According to rev-vdW-DF2, ordered TaMo₀.₅W₀.₅Se₄ (space group Pm, No. 6) has a volume of 21 Å³ per atom. According to r²SCAN+D3(BJ), scandium replacing silver in tetragonal AISe (site fraction 1/10) (remark: doubtful: the moment doesn't fit the electron count, so bands are partly filled on this k-mesh) has a net spin moment of the cell of 1.499 μB and a largest spin moment on one atom of 0.405 μB. According to DFT-LDA, a neutral aluminum vacancy defect (12-fold site) in FeAl₂ (space group Fd3̄m, No. 227) (24-atom simulation cell, Al-rich chemical potentials) (remark: doubtful: it includes the strain energy of another functional's geometry) has a formation energy of 2.4 eV. At the r²SCAN level, YAB (YAl₃B₄O₁₂) (space group R32, No. 155) shows a lattice constant a of 9.286 Å and a lattice constant c of 7.224 Å. In experiments on it, a = 9.285, c = 7.23 Å (huntite-type trigonal, 300 K, hexagonal setting, powder X-ray diffraction). At the r²SCAN level, calcium replacing titanium (site 1 of 2) in barium metatitanate (BaTiO₃) (space group C222₁, No. 20) (site fraction 1/6) shows a lattice constant a of 5.889 Å, a lattice constant b of 10.04 Å, a lattice constant c of 14.57 Å, a mean distance from the doped site to its 6 nearest neighbours of 2.267 Å and a change in volume per atom of 7.860 %. At the GGA-PBEsol level, CsNa2TaSe4 (space group I-42m) shows a hole mass (harmonic mean over directions) of 1.265 m_e, a shear modulus (Hill average) of 6.53 GPa, a Young's modulus (Hill average) of 17.58 GPa, an elastic constant C11 of 38.54 GPa, an elastic constant C12 of 17.23 GPa and an elastic constant C13 of 10.87 GPa. At the rMS-RPBEl level, Ba₃HfTiMnO₉ (space group P3m1, No. 156) shows a volume of 13 Å³ per atom. At the GGA-PBEsol level, platinum replacing aluminum (6-fold site) in delta-Al₃Ni₂ (space group P3̄m1, No. 164) (site fraction 1/18) shows a substitution energy of 1.2 eV. At the vdW-DF level, a (112̄0)-oriented TiTaW surface (space group P3m1, No. 156) (t_film = 9.0 Å) shows a work function of 4.2 eV. According to GGA-PBEsol, selenium replacing phosphorus in W₃P (space group I4̄2m, No. 121) (12.5% Se doping) has a density of states within about 0.4 eV of the Fermi level of 0.612 states/eV per atom. At the r²SCAN level, gallium replacing gold in AuGeAs₂ (space group I4̄2d, No. 122) (site fraction 1/8) shows a substitution energy of -1.1 eV. At the r²SCAN level, a (100)-oriented MgTl₂SiSe₄ surface (space group I4̄2m, No. 121) (t_film = 7.9 Å) shows a surface energy of 0.2 J/m². At the r²SCAN-L level, the (10-11) surface of Ni2CuAl4 (space group R-3m) (10.4 Å film) shows a work function of 4.4 eV. At the r²SCAN level, a neutral Bi vacancy in Nb3Bi (space group Pm-3n) (32-atom cell) shows a mean outward shift of the defect site's first shell of neighbours of -0.058 Å and a largest shift of a host atom of 0.062 Å. According to HSE, a neutral gallium vacancy defect (site 1 of 2) in ScInGaN₃ (space group C2, No. 5) (supercell of 36 atoms) (remark: doubtful: the run may have ended in a false, metastable or unconverged electronic or spin state) has a computed widest gap near the Fermi level of 2.963 eV and a computed gap between filled and empty levels of 0.000 eV. According to HISS, a (110)-oriented ordered Hf₀.₅Ti₁.₅Cu surface (space group P4mm, No. 99) (t_film = 4.2 Å) has a density of states within about 0.2 eV of the Fermi level of 0.933 states/eV per atom.